With HSE06 hybrid DFT, we obtain for ScGa₂Al₃ [P-4m2] a V/N of 18.2 Å^3/atom.
With PET-MAD-S 1.6 (machine-learned potential), we obtain for LaAgCuIn₃ [P-6m2] a V/N of 22.3 Å^3/atom.
With PET-OMAD-S (machine-learned potential), we obtain for TiAgZnSn [P4mm] an enthalpy of formation of -0.10 eV/atom.
Calculations on YTi₂TaO₈ [I-4m2] with MACE-MPA-0 (machine-learned potential) (remark: without LO-TO splitting) yield an ω_max(Γ) of 876 1/cm.
Calculations on Y₃AuZn₂ [P4/mmm] with AM05 yield a V/N of 22.0 Å^3/atom.
Calculations on bismuthinite (Bi2S3) [Pnma] (+1.5% biaxial strain in the (100) plane) with MACE-MPA-0+D3(BJ) (machine-learned potential) yield a V/N of 24.7 Å^3/atom. Measurements on unstrained Bi2S3 (Pnma) find a volume of 24.91 Å³/atom (diffraction).
Calculations on Y₂AgSn [Fm-3m] with SCAN (remark: doubtful: it includes the strain energy of another functional's geometry) yield an enthalpy of formation of -0.64 eV/atom.
Calculations on Nb₂MoPt [Fm-3m] with MVS yield a near-Fermi-level density of states (DOS, window half-width ≈ 0.2 eV) of 1.236 states/eV per atom and an average band velocity magnitude at EF of 3.467 10⁵ m/s.